Computed values

Task: estimate the DFT (PBEsol) result for MoWS6 [No. 99].
Answer: density 3.391 g/cm^3, nearest-neighbor distance averaged over all atoms 2.206 Å, length of lattice vector a 6.295 Å, c-axis lattice parameter 5.835 Å and average distance from the S site to its first coordination shell 2.265 Å

Task: estimate the DFT (PBE) result for VTe2 (vanadium ditelluride) [No. 164].
Answer: density 6.162 g/cm^3, nearest-neighbor distance averaged over all atoms 2.707 Å, length of lattice vector a 3.605 Å, c-axis lattice parameter 7.329 Å and mean distance between the vanadium site and the 6 closest atoms 2.707 Å
Measurements on it find a = 3.689, c = 6.405 Å (CdI2 type).

Task: estimate the DFT (PBEsol) result for Mg2HfSnO6 [I4/m].
Answer: density 6.137 g/cm^3, nearest-neighbor distance averaged over all atoms 2.078 Å, length of lattice vector a 5.519 Å, c-axis lattice parameter 7.850 Å and mean distance between the magnesium site and the 12 closest atoms 2.794 Å

Q: What does DFT (PBE) give for GdCuGa2 [Cmmm]?
A: The density is 7.816 g/cm^3, the nearest-neighbor distance averaged over all atoms is 2.613 Å, the length of lattice vector a is 4.180 Å, the cell parameter along the b axis is 18.00 Å, the c-axis lattice parameter is 4.068 Å and the mean distance between the copper site and the 6 closest atoms is 2.554 Å.

Q: What does DFT (PBEsol) give for simple cubic germanium [No. 221]?
A: The density is 6.362 g/cm^3, the nearest-neighbor distance averaged over all atoms is 2.666 Å, the length of lattice vector a is 2.666 Å and the mean distance between the germanium site and the 6 closest atoms is 2.666 Å.
In the lab, Ge (cubic, Fd-3m) shows a density of 5.323 g/cm³ (298 K).

Q: What does rVV10 give for TiMo3Se8 [No. 187]?
A: The density is 6.180 g/cm^3, the nearest-neighbor distance averaged over all atoms is 2.575 Å, the length of lattice vector a is 3.397 Å, the c-axis lattice parameter is 26.01 Å and the mean distance between the selenium site and the 3 closest atoms is 2.575 Å.

Q: What does r2SCAN meta-GGA give for M-type lutetium tantalate?
A: The density is 9.751 g/cm^3, the nearest-neighbor distance averaged over all atoms is 1.959 Å, the length of lattice vector a is 6.937 Å, the cell parameter along the b axis is 10.85 Å, the c-axis lattice parameter is 5.039 Å and the interaxial angle β in the conventional cell is 131.0 degrees.
Measurements on LuTaO4 (phase not stated) find a density of 9.75 g/cm³.

Task: estimate the rVV10 result for WTi3Te8 [No. 187].
Answer: density 6.649 g/cm^3, nearest-neighbor distance averaged over all atoms 2.806 Å, length of lattice vector a 3.746 Å, c-axis lattice parameter 27.71 Å and mean distance between the titanium site and the 6 closest atoms 2.809 Å

Task: estimate the DFT (PBEsol) result for A15 Nb3Au (under uniaxial strain of +4.5% in the [110] direction).
Answer: density 11.28 g/cm^3, nearest-neighbor distance averaged over all atoms 2.665 Å, shortest Nb nearest-neighbour distance 2.571 Å, d_max from Nb to its first coordination shell 3.300 Å and average transverse strain -1.534 %

Task: estimate the DFT (PBE) result for Au2PbP2 [No. 63].
Answer: density 10.18 g/cm^3, nearest-neighbor distance averaged over all atoms 2.422 Å, length of lattice vector a 3.315 Å, cell parameter along the b axis 11.53 Å, c-axis lattice parameter 11.32 Å and mean distance between the phosphorus site and the 4 closest atoms 2.297 Å
As measured, it has a = 3.236, b = 11.371, c = 11.218 Å (X-ray diffraction, on the paper's own axes).

Q: What does DFT (PBEsol) give for Ba2ZrNbO6 [P4/mmm]?
A: The density is 6.506 g/cm^3, the nearest-neighbor distance averaged over all atoms is 2.223 Å, the length of lattice vector a is 4.134 Å, the c-axis lattice parameter is 8.286 Å and the mean distance between the niobium site and the 4 closest atoms is 2.044 Å.

Q: What does DFT (PBEsol) give for CuCrTe2 [No. 115]?
A: The density is 5.912 g/cm^3, the nearest-neighbor distance averaged over all atoms is 2.555 Å, the length of lattice vector a is 4.226 Å, the c-axis lattice parameter is 5.831 Å and the mean distance between the chromium site and the 4 closest atoms is 2.593 Å.

Q: What does DFT (PBEsol) give for NbVO4 [No. 65] (remark: not the ground state)?
A: The density is 5.372 g/cm^3, the nearest-neighbor distance averaged over all atoms is 1.965 Å, the length of lattice vector a is 6.536 Å, the cell parameter along the b axis is 6.621 Å, the c-axis lattice parameter is 2.969 Å and the mean distance between the niobium site and the 6 closest atoms is 2.001 Å.

Q: What does DFT (PBE) give for Ta3SbO10 [Pm]?
A: The density is 6.921 g/cm^3, the nearest-neighbor distance averaged over all atoms is 1.943 Å, the length of lattice vector a is 3.882 Å, the cell parameter along the b axis is 3.877 Å, the c-axis lattice parameter is 13.15 Å and the interaxial angle β in the conventional cell is 90.71 degrees.

Q: What does DFT (PBEsol) give for PbGeSi2O8 [C2/m]?
A: The density is 6.662 g/cm^3, the nearest-neighbor distance averaged over all atoms is 1.834 Å, the length of lattice vector a is 8.805 Å, the cell parameter along the b axis is 5.864 Å, the c-axis lattice parameter is 4.482 Å and the interaxial angle β in the conventional cell is 91.85 degrees.

Q: What does DFT (PBEsol) give for LaGa2 [P6/mmm]?
A: The density is 6.675 g/cm^3, the nearest-neighbor distance averaged over all atoms is 2.744 Å, the length of lattice vector a is 4.274 Å, the c-axis lattice parameter is 4.377 Å and the mean distance between the lanthanum site and the 12 closest atoms is 3.298 Å.
Experimentally, it has a = 4.329 Å (hexagonal).

Q: What does DFT (PBEsol) give for NiTa2 [No. 225]?
A: The density is 13.73 g/cm^3, the nearest-neighbor distance averaged over all atoms is 2.547 Å, the length of lattice vector a is 5.881 Å and the mean distance between the tantalum site and the 4 closest atoms is 2.547 Å.

Q: What does DFT (PBEsol) give for InGa3O6 [No. 148] (R-3-ordered, unlike-pair fraction 50%)?
A: The density is 6.668 g/cm^3, the nearest-neighbor distance averaged over all atoms is 1.960 Å, the length of lattice vector a is 5.133 Å and the c-axis lattice parameter is 27.50 Å.

Q: What does DFT (PBEsol) give for VMn2Sn [No. 225] (remark: doubtful)?
A: The density is 8.854 g/cm^3, the nearest-neighbor distance averaged over all atoms is 2.573 Å, the length of lattice vector a is 5.941 Å and the mean distance between the manganese site and the 8 closest atoms is 2.573 Å.

Task: estimate the DFT (PBEsol) result for PbGe3O8 [No. 65].
Answer: density 7.277 g/cm^3, nearest-neighbor distance averaged over all atoms 1.919 Å, length of lattice vector a 6.382 Å, cell parameter along the b axis 6.534 Å, c-axis lattice parameter 6.053 Å and mean distance between the germanium site and the 6 closest atoms 1.921 Å

Task: estimate the DFT (PBEsol) result for O3-sodium chromite (remark: not the ground state).
Answer: density 4.375 g/cm^3, nearest-neighbor distance averaged over all atoms 2.093 Å, length of lattice vector a 2.986 Å, c-axis lattice parameter 15.78 Å and mean distance between the oxygen site and the 3 closest atoms 2.007 Å
In the lab, it shows a = 2.972, c = 15.965 Å (O3-type layered, 300 K, hexagonal setting, synchrotron powder XRD).

Task: estimate the DFT (PBEsol) result for V6GaGe [No. 200] (+1% (001) biaxial strain).
Answer: density 6.988 g/cm^3, nearest-neighbor distance averaged over all atoms 2.396 Å, shortest Ga nearest-neighbour distance 2.640 Å, d_max from Ga to its first coordination shell 2.665 Å and strain along the (001) plane normal -1.382 %

Q: What does PBE+D3(BJ) give for GeSnSe3Te [No. 156]?
A: The density is 6.101 g/cm^3, the nearest-neighbor distance averaged over all atoms is 2.701 Å, the length of lattice vector a is 3.751 Å, the c-axis lattice parameter is 12.42 Å and the mean distance between the germanium site and the 6 closest atoms is 2.729 Å.

Q: What does r2SCAN+D3(BJ) give for wurtzite CuI [P63mc]?
A: The density is 5.928 g/cm^3, the nearest-neighbor distance averaged over all atoms is 2.583 Å, the length of lattice vector a is 4.211 Å, the c-axis lattice parameter is 6.950 Å and the smallest separation between any copper atom and another atom is 2.583 Å.
In experiments on it, a = 4.31 Å (β (wurtzite), high-temperature phase, stable 402-440 C, high-temperature X-ray diffraction). In experiments on CuI (cubic, F-43m), the density is 5.62 g/cm³.

Task: estimate the DFT (PBEsol) result for hexagonal sodium bismuthide [No. 194].
Answer: density 3.774 g/cm^3, nearest-neighbor distance averaged over all atoms 3.165 Å, length of lattice vector a 5.415 Å, c-axis lattice parameter 9.634 Å and mean distance between the bismuth site and the 11 closest atoms 3.354 Å
Experiment gives it a density of 3.7 g/cm³ (hexagonal, calculated density) and a = 5.46, c = 9.68 Å (DO18).

Task: estimate the rev-vdW-DF2 result for TaWTe4 [No. 187].
Answer: density 9.155 g/cm^3, nearest-neighbor distance averaged over all atoms 2.771 Å, length of lattice vector a 3.618 Å, c-axis lattice parameter 14.00 Å and mean distance between the tellurium site and the 3 closest atoms 2.771 Å

Task: estimate the PBE+D3(BJ) result for Re2SSeTe2 [No. 156].
Answer: density 9.989 g/cm^3, nearest-neighbor distance averaged over all atoms 2.542 Å, length of lattice vector a 3.272 Å, c-axis lattice parameter 13.25 Å and mean distance between the rhenium site and the 6 closest atoms 2.599 Å

Q: What does DFT (PBE) give for Ga2NP [No. 160]?
A: The density is 4.737 g/cm^3, the nearest-neighbor distance averaged over all atoms is 2.089 Å, the length of lattice vector a is 3.561 Å, the c-axis lattice parameter is 17.66 Å and the average distance from the Ga site to its first coordination shell is 2.148 Å.

Q: What does r2SCAN meta-GGA give for GeHfCSn [No. 156]?
A: The density is 8.110 g/cm^3, the nearest-neighbor distance averaged over all atoms is 2.256 Å, the length of lattice vector a is 3.417 Å, the c-axis lattice parameter is 7.730 Å and the average distance from the Hf site to its first coordination shell is 2.103 Å.

Q: What does DFT (PBEsol) give for NbFeZn2 [No. 123]?
A: The density is 8.337 g/cm^3, the nearest-neighbor distance averaged over all atoms is 2.610 Å, the length of lattice vector a is 2.725 Å, the c-axis lattice parameter is 7.498 Å and the mean distance between the niobium site and the 14 closest atoms is 2.920 Å.

Task: estimate the DFT (PBEsol) result for YGa2N3 [No. 71].
Answer: density 6.681 g/cm^3, nearest-neighbor distance averaged over all atoms 2.124 Å, length of lattice vector a 3.115 Å, cell parameter along the b axis 4.662 Å, c-axis lattice parameter 9.254 Å and mean distance between the gallium site and the 6 closest atoms 2.200 Å

Q: What does DFT (PBEsol) give for AuIn3 [Immm]?
A: The density is 9.353 g/cm^3, the nearest-neighbor distance averaged over all atoms is 2.896 Å, the length of lattice vector a is 3.358 Å, the cell parameter along the b axis is 4.537 Å, the c-axis lattice parameter is 12.62 Å and the mean distance between the gold site and the 10 closest atoms is 2.989 Å.